Computed values

[GW (G0W0@PBE)] AlN [F-43m], +0.8% biaxial strain in the (110) plane: calculated min. direct gap = 5.411 eV; vs observed: AlN (F-43m): smallest direct gap 5.93 eV (film, spectroscopic ellipsometry)
[PBEsol] Sr2RuSnO6 [I4/m], +1.6% uniaxial strain along [001]: magnetic moment per atom = 0.20 Bohr magnetons per atom
[HSE06@PBE] WMoSe4 [P-3m1], -1.5% biaxial strain in the (0001) plane: calculated electronic band gap = 1.36 eV; vs observed: Mo0.5W0.5Se2 (monolayer, P63/mmc): optical gap 1.57 eV (monolayer, 300 K, photoluminescence)
[PBE] BaMnPBi [I4/mmm, No. 139], -1.5% uniaxial strain along [001] (remark: not the ground state): D(E) averaged from about 0.2 eV below to about 0.2 eV above EF = 0.673 states/eV per atom, spin polarisation of the electronic states near the Fermi level = -14.59 %, maximum local spin moment = 3.392 μ_B, E_strain = 1.315 meV atom⁻¹, axial stress under uniaxial loading (tensile positive) = -0.885 GPa
[LDA] Ga3Al2P4As [Cm, No. 8], +3% uniaxial strain along [001], other dimensions held: direction-averaged hole mass mh (harmonic mean) = 0.224 mₑ
[PBEsol] anatase-type SnO2 [I41/amd]: static relative permittivity = 9.6; vs observed: SnO2 (cassiterite, P42/mnm): static permittivity 14 (natural mineral grains)
[PBE] Ni9B2Si4 [I-42m, No. 121]: maximum local spin moment = 0.000 μ_B
[PET-MAD-S 1.6 (machine-learned potential)] SrCaHf2O6 [I-42m], -3.6% biaxial strain in the (001) plane, other dimensions held: E_strain = 42.83 meV atom⁻¹, average in-plane normal stress (+ tensile, − compressive) = -15.62 GPa
[r2SCAN] SnGe3 [R3m, No. 160], -1.5% uniaxial strain along [11-20]: volume per atom = 25.6 Å³ per atom
[PW91] SnGe [P63mc], at 6 GPa (remark: doubtful: it includes the strain energy of another functional's geometry): H − HZB = 14.99 meV atom⁻¹
[PBE] europium disilicide (EuSi2) [I4_1/amd, No. 141]: volume per atom = 20.6 Å³ per atom; vs observed: EuSi2 (P6/mmm): volume 21.24 Å³/atom (diffraction)
[HSE03] SnSi3O8 [C2]: calculated min. direct gap = 5.009 eV
[PET-OMat-S (machine-learned potential)] HfTi3O8 [Immm]: volume per atom = 11.2 Å³ per atom
[GLLB-SC] rhombohedral SbI3 [R-3]: calculated electronic band gap = 3.12 eV; vs observed: band gap 2.2 eV
[PBE+D2] MoSeTe [P3m1, No. 156], P3m1 order with 7% unlike pairs (remark: doubtful: it includes the strain energy of another functional's geometry): E_f = -0.42 eV per atom
[PBE] Pt5InSi [P4/mmm, No. 123]: E_f = -0.53 eV per atom
[AM05] ZrTaSi2 [Pmmm, No. 47]: D(E) averaged from about 0.2 eV below to about 0.2 eV above EF = 0.512 states/eV per atom, mean carrier speed at the Fermi energy = 5.819 10⁵ m/s
[PBEsol] MgAs2O5 [Cmcm]: density = 4.455 g/cc, avg. NN distance rNN = 1.894 angstrom, a-axis lattice constant = 3.784 angstrom, b lattice parameter = 9.693 angstrom, cell length c = 10.33 angstrom, ⟨d⟩ from the As site to its 6 NNs = 2.024 angstrom
[PET-OMat-S (machine-learned potential)] marcasite-type RuSb2 [Pnnm] (remark: without LO-TO splitting): ω_max(Γ) = 235 1/cm
[PET-OMAD-S (machine-learned potential)] Al5BN3As3 [Cm, No. 8], at 3 GPa: volume per atom = 14.2 Å³ per atom
[GFN1-xTB (tight binding)] GeSi7 [R3, No. 146], -1% biaxial strain in the (0001) plane: volume per atom = 20.2 Å³ per atom
[PET-OMat-S (machine-learned potential)] HfTaNb2N4 [P-6m2, No. 187], P-6m2 order with 20% unlike pairs: E_f = -1.25 eV per atom
[PBE] FeB-type TiSi [Pnma]: largest Ti–ligand distance in the first coordination shell = 2.769 angstrom
[EAM (force field)] AlCu [P-6m2], +2% uniaxial strain along [1-100]: lowest zone-center optical phonon frequency (negative if imaginary) = 160.3 1/cm